[HISS+SOC] monoclinic Ba8P4SO [C2/m, No. 12]: calculated band gap = 2.0 eV
[BEEF-vdW] rhombohedral Hg2IrCu3 [R-3m, No. 166]: volume = 16 Å^3/atom
[DFT (PBEsol)] trigonal HfNbZnC [P-3m1, No. 164]: near-Fermi-level density of states (DOS, window half-width ≈ 0.2 eV) = 0.642 states/eV per atom, Voigt–Reuss–Hill shear modulus = 82.06 GPa, Young's modulus (Voigt–Reuss–Hill average) = 208.0 GPa, c11 = 286.6 GPa, c12 = 83.62 GPa, c13 = 96.84 GPa
[WC] HfTa2W3 [P-3m1]: near-Fermi-level density of states (DOS, window half-width ≈ 0.2 eV) = 0.997 states/eV per atom
[DFT (PBEsol)] hexagonal Nb4C2SnS [P-6m2, No. 187]: volume = 14 Å^3/atom
[hybrid DFT (HSE06)] rhombohedral NaRhSe2 [R-3m, No. 166]: E_form = -0.9 eV atom⁻¹
[DFT (PBEsol)] orthorhombic Y2Sc2As3S [Cmmm, No. 65]: E_form = -1.6 eV atom⁻¹
[vdW-DF3-opt1] orthorhombic CsLiCu2Br4 [I222, No. 23], under uniaxial strain of +0.5% in the [100] direction: volume = 30 Å^3/atom
[DFT (PBEsol)] trigonal InGa5P6 [P3m1, No. 156]: compression modulus = 80 GPa
[DFT (PBEsol)] tetragonal ZrZnGa2 [P4/mmm, No. 123]: c13 = 66.95 GPa, c33 = 219.2 GPa, c44 = 70.38 GPa, isotropic Poisson ratio (VRH) = 0.238, longitudinal sound speed in the polycrystalline material = 5.258 km s⁻¹, transverse acoustic velocity v_T in polycrystalline form = 3.082 km s⁻¹
[HISS] rhombohedral Na2SnGeI6 [R3, No. 146] (remark: doubtful): average electron effective mass = 0.50 m_0
[MACE-MPA-0 (machine-learned potential)] BaAsO3 [Fm-3m] (remark: without LO-TO splitting): highest Γ-point phonon frequency = 517 cm-1
[r2SCAN+D3(BJ)-ATM] tetragonal FrRb2TaO4 [I-42m, No. 121], (001) in-plane biaxial strain of +2%, no out-of-plane cell relaxation: calculated band gap = 3.8 eV
[DFT (r2SCAN)] In6As5N [P31m], +0.5% biaxial strain in the (10-10) plane: volume = 26 Å^3/atom
[DFT (r2SCAN)] BaAu2O4 [I41/a]: length of lattice vector a = 6.473 Å, cell parameter along the c axis = 10.27 Å, density ρ = 9.189 g/cc, mean nearest-neighbour distance = 2.114 Å, shortest Ba–neighbor distance in the first coordination shell = 2.763 Å, longest Ba–X distance (X = first-shell neighbor) = 2.773 Å; vs measured: a = 6.43, c = 10.251 Å (diffraction)
[hybrid DFT (HSE06)] tetragonal YZnSn2 [P4/nmm, No. 129], -1% biaxial strain parallel to (001): volume = 23 Å^3/atom